First-principles data

[r2SCAN+rVV10] monoclinic Na₃BiNp₂Se₆ (#12): volume = 26.6 Å³/atom
[r2SCAN] orthorhombic Na₂Be₂Si₃O₉ (#62): volume = 11.8 Å³/atom
[r2SCAN] tetragonal ScRuRh₂B (#123): volume = 13.7 Å³/atom
[r2SCAN] tetragonal CaMnPtGe₂ (#119): volume = 18.4 Å³/atom
[r2SCAN] Y3Mn3S8 (R-3m): volume = 23.1 Å³/atom
[r2SCAN+rVV10] triclinic C₁₇H₁₅N₃OS (#2): volume = 9.2 Å³/atom
[r2SCAN] cubic Zr₃Ag (#223): volume = 21.3 Å³/atom; vs observed: Zr3Ag (P4/mmm): volume = 20.78 Å³/atom (diffraction)
[r2SCAN] MgAg5Al2 (I4/mmm): volume = 16.8 Å³/atom
[r2SCAN] monoclinic Ti₈C₃N₂ (#12): volume = 12.0 Å³/atom
[r2SCAN] TlSr2NbO6 (P21/c): volume = 14.0 Å³/atom
[r2SCAN] orthorhombic SrYCuSe₃ (#62): volume = 24.6 Å³/atom
[r2SCAN] hexagonal Tb₅Zr₃Ni₁₆As₁₂ (#189): volume = 15.2 Å³/atom
[r2SCAN+rVV10] orthorhombic PdPtAuTe₄ (#74): volume = 26.2 Å³/atom
[r2SCAN] orthorhombic Na₅InO₄ (#61): volume = 15.1 Å³/atom
[r2SCAN+rVV10] orthorhombic Sr₂CaSe₃ (#71): volume = 28.9 Å³/atom
[r2SCAN+U+rVV10] CsTl2CuBr5 (I422): volume = 32.0 Å³/atom